## TiNa2TeO6 (space group R3, No. 146)
HSE06 results
theoretical lowest direct bandgap: 4.51 eV

## Li7SbS2 (space group Immm, No. 71)
PBE results
theoretical lowest direct bandgap: 1.11 eV

## YNiO3 (yttrium nickelate) (space group P21/c, No. 14)
HSE06 results
theoretical lowest direct bandgap: 2.06 eV
ρ: 6.18 g cm⁻³

## ordered Rb0.5Li0.5MnP (space group P4/nmm, No. 129)
r²SCAN+rVV10 results
theoretical lowest direct bandgap: 1.22 eV

## Cs2Hg3F6 (space group I4/mmm)
HSE06 results
theoretical lowest direct bandgap: 2.93 eV

## CuCs2P (space group Cmcm, No. 63)
HSE06 results
theoretical lowest direct bandgap: 1.85 eV
ρ: 4.46 g cm⁻³

## CaAl2O7B2 (space group R-3c, No. 167)
HSE06 results
theoretical lowest direct bandgap: 6.58 eV
ρ: 2.41 g cm⁻³
decomposition energy (negative if stable): 5 meV atom⁻¹

## CoO(OH) (cobalt(III) oxide hydroxide) (space group Pmn21, No. 31)
PBE0 results
theoretical lowest direct bandgap: 4.46 eV
ρ: 5.63 g cm⁻³
measured: CoO(OH) (heterogenite, R-3m): density 4.931 g/cm³ (calculated from X-ray cell)

## YB3O6 (space group Ibam)
r2SCAN results
theoretical lowest direct bandgap: 5.86 eV

## Cu2MgCaP2 (space group P-3m1, No. 164)
HSE06 results
theoretical lowest direct bandgap: 1.51 eV

## CuKS (space group Pnma, No. 62)
HSE06 results
theoretical lowest direct bandgap: 2.79 eV

## CsCl-type sodium fluoride
r²SCAN0 results
theoretical lowest direct bandgap: 10.23 eV
ρ: 3.27 g cm⁻³
decomposition energy (negative if stable): 147 meV atom⁻¹
measured: NaF (Fm-3m): band gap 11.5 eV (approximate value), density 2.77 g/cm³

## zabuyelite (dilithium carbonate) (space group C2/c, No. 15)
HSE06 results
theoretical lowest direct bandgap: 7.65 eV
ρ: 2.05 g cm⁻³
measured: optical gap 7.5 eV (roughly, between 7.1 and 7.6 eV by the onset's assumed shape, at 295 K, by reflection electron energy loss spectroscopy), density 2.11 g/cm³ (273 K)

## CaSe7O15 (space group Pm, No. 6)
r²SCAN+rVV10 results
theoretical lowest direct bandgap: 3.14 eV

## (H3O)Na3(SO4)2·H2O (space group P1)
r2SCAN results
theoretical lowest direct bandgap: 5.81 eV

## AgTlP2Se6 (space group P-31c, No. 163)
HSE06 results
theoretical lowest direct bandgap: 0.75 eV

## GeS4 (space group I-4), no spin
PBE results
theoretical lowest direct bandgap: 1.90 eV

## orthorhombic SiS2 (space group Ibam)
HSE06 results
theoretical lowest direct bandgap: 4.21 eV

## HfCa2O4 (space group P21/c, No. 14)
HSE06 results
theoretical lowest direct bandgap: 6.08 eV

## B1 magnesium selenide
r2SCAN results
theoretical lowest direct bandgap: 3.43 eV
measured: MgSe (zincblende, F-43m): band gap 4.0 eV

## CrMnRb2O4 (space group I-4, No. 82)
r2SCAN results
theoretical lowest direct bandgap: 1.80 eV

## PtMgBr6 (space group Pnn2, No. 34)
r²SCAN+rVV10 results
theoretical lowest direct bandgap: 1.80 eV

## NaCl (common salt)
HSE06 results
theoretical lowest direct bandgap: 6.45 eV
ρ: 2.15 g cm⁻³
decomposition energy (negative if stable): -482 meV atom⁻¹
measured: band gap 8.97 eV, density 2.165 g/cm³ (halite, 298 K)

## CrO3 (chromic anhydride) (space group Pnma, No. 62)
HSE06 results
theoretical lowest direct bandgap: 3.54 eV
measured: CrO3 (Ama2): optical gap 2.0 eV (crystalline)